Computed values

formula; symmetry; system; theory; remark; result; measured
hexagonal sodium antimonide; P6₃/mmc; -0.75% biaxial strain in the (0001) plane; PBE+D3(BJ); -; lowest optical phonon at the zone centre (negative if imaginary) 45.70 cm⁻¹; -
Zr₃NbN₄; Cmmm; +3.38% shear strain between [001] and [010]; PBE; -; density of states within about 0.2 eV of the Fermi level 0.379 states/eV per atom; -
Pt2Si; I4/mmm; +1% uniaxial strain along [001]; CHGNet 0.3.0 (machine-learned potential); -; volume 15.8 Å³/atom; unstrained Pt2Si (I4/mmm): volume 15.49 Å³/atom (diffraction)
zinc oxide; F-43m; -; PBE; -; formation energy -1.41 eV/atom; ZnO (zincite, P63mc): formation enthalpy -1.81 eV/atom (298 K)
PbSnS₂; P3m1; -; r²SCAN+rVV10; -; "density 5.170 g/cm³; mean distance to the nearest neighbour 2.742 Å; lattice constant a 4.915 Å; lattice constant c 5.988 Å; mean distance from the Sn site to its 4 nearest neighbours 2.789 Å"; PbSnS2 (teallite, Pnma): density 6.4 g/cm³
ZnFeO2; P4/mmm; -; HSE06; -; net magnetic moment 1.00 μB/atom; -
LiGaAsCl; I2₁2₁2₁; -1% biaxial strain in the (010) plane; PET-MAD-S 1.6+D3(BJ) (machine-learned potential); -; "energy relative to the unstrained cell 0.702 meV/atom; mean in-plane stress, positive in tension -0.523 GPa"; -
AlB₅P₆; Pm; -; HSEsol; -; theoretical band gap 1.11 eV; -
Ta₅Ge₃; P6₃/mcm; -; PBEsol; doubtful; density of states within about 0.4 eV of the Fermi level 0.638 states/eV per atom; -
ordered W₀.₂₅Mo₀.₇₅S₁.₇₅Te₀.₂₅; P3m1; +2% biaxial strain in the (0001) plane, other dimensions held; HSE06@PBE; -; theoretical band gap 0.65 eV; -
BP; P-6m2; -; LDA; -; mean electron effective mass 0.30 m_e; BP (zincblende, F-43m): electron mass 0.67 m_e (300 K)
SnZnS₂; P4/mmm; -; LDA; -; mean Fermi velocity 6.430 10⁵ m/s; -
hafnium germanate; P2₁/m; -; HSE06@PBE; -; theoretical smallest direct gap 5.208 eV; -
Ge₃C; R3m; -; GFN1-xTB (tight binding); -; "density of states within about 0.2 eV of the Fermi level 0.122 states/eV per atom; shear modulus (Hill average) 28.92 GPa; Young's modulus (Hill average) 78.64 GPa; elastic constant C11 117.7 GPa; elastic constant C12 87.23 GPa; elastic constant C13 60.27 GPa"; -
AlBAsSb; R3m; -0.75% biaxial strain in the (0001) plane; PBE; -; volume 21.3 Å³/atom; -
magnesium germanium phosphide; Pna2₁; -; vdW-DF-cx; -; volume 22.8 Å³/atom; -
trigonal GST-147; -; +6.75% shear strain between [11-20] and [0001]; HSE06@PBE; doubtful: the step to a band edge, which was taken from another method's bands, may not hold here; theoretical smallest direct gap 0.201 eV; -
C40 vanadium disilicide; P6₄22; -; PBE; -; density of states within about 0.2 eV of the Fermi level 0.583 states/eV per atom; -
Co₂PdNiGe₄; Pm; +2% uniaxial strain along [010], other dimensions held; PBEsol; -; "mean distance to the nearest neighbour 2.358 Å; shortest distance from Ni to its first shell of neighbours 2.369 Å; longest distance from Ni to its first shell of neighbours 2.906 Å"; -
SnGe₂N₄; R3m; -; HSE06@PBE; -; theoretical smallest direct gap 2.155 eV; -
ordered Ga₀.₅Al₀.₅Sb; Cm; +1.6% biaxial strain in the (001) plane; LDA; -; "longest distance from Sb to its first shell of neighbours 2.682 Å; strain normal to the (001) plane -1.290 %"; -
AuInSe₂; I4/mcm; -; LDA; -; formation energy 0.06 eV/atom; -
ordered HgS₀.₈Te₀.₂; I-4m2; +1% biaxial strain in the (100) plane; Stillinger-Weber (force field); -; "energy relative to the unstrained cell 1.390 meV/atom; mean in-plane stress, positive in tension 0.830 GPa"; -
tetragonal zirconia; -; +3% uniaxial strain along [110]; GLLB-SC; -; theoretical band gap 6.82 eV; unstrained ZrO2 (tetragonal, P42/nmc): band gap 5.8 eV
ordered Sn₀.₂Si₀.₈; R3m; +2.4% biaxial strain in the (0001) plane; GFN1-xTB (tight binding); -; "energy relative to the unstrained cell 11.72 meV/atom; mean in-plane stress, positive in tension 3.158 GPa"; -
ZrGeSi₄N₈; Pm; -3.6% biaxial strain in the (001) plane; PBE0@PBE; -; theoretical smallest direct gap 4.205 eV; -
ScZrPt4; F-43m; -; PBE; -; formation energy -0.86 eV/atom; -
WSSe; P-3m1; -; PBE+D3(BJ); without LO-TO splitting; highest zone-center phonon frequency 421 cm-1; WSSe (Janus 2H-type monolayer, P3m1): highest zone-centre phonon 423 cm⁻¹ (monolayer, 10 K, Raman)
silicon clathrate VIII; -; at 1 GPa; PET-OMAD-S (machine-learned potential); -; volume 21.7 Å³/atom; Si (Fd-3m) at ambient pressure: volume 20.02 Å³/atom (300 K, diffraction)
Y3TaO7; Cmmm; -; HSE06@PBE; -; theoretical band gap 5.24 eV; -
ordered Mg₀.₅Zn₀.₅O; R-3m; -; PBE+D3; -; volume 9.7 Å³/atom; -
Cs₄CaNi₃F₁₂; R-3m; -; PBE+U; -; largest spin moment on one atom 1.840 μB; -